Computed values

Ag<sub>2</sub>Na<sub>2</sub>Cl<sub>3</sub>Br in P4/mmm, No. 123; WC; m<sub>e</sub>* 0.28 m0
HfNbC2 in R-3m, +3% biaxial strain in the (11-20) plane; MGGAC; average band velocity magnitude at E<sub>F</sub> 6.480 10⁵ m/s
NiTaSi in F-43m, No. 216, at 10 GPa; HSE06; computed VBM–CBM gap 0.00 eV
ordered Sn<sub>0.5</sub>Ge<sub>0.5</sub> in P-6m2, No. 187, uniaxially strained by -2% along [0001]; r²SCAN; average strain perpendicular to the loading direction 0.318 %
Cu<sub>4</sub>Ag<sub>5</sub> in I4/mmm, No. 139; HSE06; computed VBM–CBM gap 0.00 eV
La<sub>2</sub>ZnBaO<sub>5</sub> in Immm, No. 71; r²SCAN; computed VBM–CBM gap 2.46 eV [expt.: La2ZnBaO5 (I4/mcm): optical gap 4.7 eV (roughly, from a Tauc plot for an indirect gap, at an unstated temperature, by diffuse reflectance, on a powder)]
NiCuGe<sub>3</sub>O<sub>8</sub> in Cm, No. 8; PBEsol+U; magnetic moment 0.23 Bohr magnetons per atom
Al<sub>4</sub>N<sub>2</sub>PAs in I-42m, No. 121; HSE06; lowest zone-center optical phonon frequency (negative if imaginary) 175.9 cm^-1
SrRu$_{2}$SiGe in I4mm; r²SCAN; average DOS within approximately ±0.4 eV of the Fermi level 0.407 states/eV per atom; highest Γ-point phonon frequency of the simulation cell 394.0 cm^-1; SrRu<sub>2</sub>Ge<sub>2</sub>–SrRu<sub>2</sub>Si<sub>2</sub> mixing energy (I4/mmm endmembers as reference) -3.970 meV/atom
WV<sub>4</sub>Ti in F-43m, No. 216, (001) plane strained biaxially by -1%; SevenNet-l3i5 (machine-learned potential); strain energy E<sub>s</sub> 1.896 meV/atom; mean biaxial stress (tension positive) -2.100 GPa
TiCsFrCl<sub>6</sub> in F-43m, No. 216; r2SCAN+D3(BJ)-ATM (remark: without LO-TO splitting); highest phonon wavenumber at q = 0 (without LO–TO splitting) 324 cm^-1
Pb3Sn2S3Se2 in R3m, at 2 GPa; PBEsol (remark: without LO-TO splitting); highest phonon wavenumber at q = 0 (without LO–TO splitting) 235 cm^-1
Au<sub>2</sub>InScO<sub>6</sub> in P2/m, No. 10; PBEsol; V/N 13.0 Å³/atom
Al<sub>2</sub>Li<sub>2</sub>S<sub>3</sub>Se in C2, No. 5; r2SCAN+D3(BJ)-ATM; enthalpy of formation -1.46 eV per atom
In$_{4}$AlGaN$_{4}$Sb$_{2}$ in P1; r2SCAN+SOC; average DOS within approximately ±0.4 eV of the Fermi level 0.201 states/eV per atom
SnSiO4 in I41/a; PBEsol; static dielectric constant κ 16.9
C54 TiSi<sub>2</sub>, uniaxially strained by -1.2% along [100]; optB86b-vdW; average DOS within approximately ±0.2 eV of the Fermi level 0.375 states/eV per atom
CaHOF in R3m, No. 160; r²SCAN; static dielectric constant κ 5.2
Au<sub>2</sub>Sr<sub>2</sub>PAs in P-6m2, No. 187; HSE06; computed VBM–CBM gap 0.00 eV
W<sub>3</sub>Nb<sub>2</sub>Zr in P4/mmm, No. 123, keeping the MoNb<sub>2</sub>W<sub>3</sub> lattice; LDA; average DOS within approximately ±0.2 eV of the Fermi level 0.923 states/eV per atom
CaZnAg4 in F-43m; MACE-MPA-0 (machine-learned potential); enthalpy of formation -0.13 eV per atom
CoLaSi in P4/nmm, No. 129; r²SCAN; magnetic moment 0.13 Bohr magnetons per atom
CuIrHf in Cmcm, No. 63, +1.6% biaxial strain parallel to (010), zero out-of-plane strain; PET-OMat-S (machine-learned potential); strain energy E<sub>s</sub> 10.49 meV/atom; mean biaxial stress (tension positive) 6.214 GPa
PbSn4SeTe4 in I4mm; PBEsol; V/N 30.7 Å³/atom